Benchmark for PbZrO3 (Amm2)

Volume: calculated: vdW-DF 15.46 Å³/atom; r2SCAN0 14.44 Å³/atom; HSE06 hybrid DFT 14.6 Å³/atom; MACE-MPA-0 (machine-learned potential) 15.26 Å³/atom; DFT (PBE) 15 Å³/atom; r2SCAN meta-GGA 14.68 Å³/atom; PET-OMAD-S+D3(BJ) (machine-learned potential) 14.13 Å³/atom; PET-MAD-S 1.6 (machine-learned potential) 14.64 Å³/atom; PW91 14.98 Å³/atom; r2SCAN+SOC 14.69 Å³/atom; DFT-LDA 14.08 Å³/atom; DFT (PBEsol) 14.46 Å³/atom; vdW-DF-cx 14.57 Å³/atom; PET-OMat-S (machine-learned potential) 14.99 Å³/atom | measured: 14.36 Å³/atom (diffraction)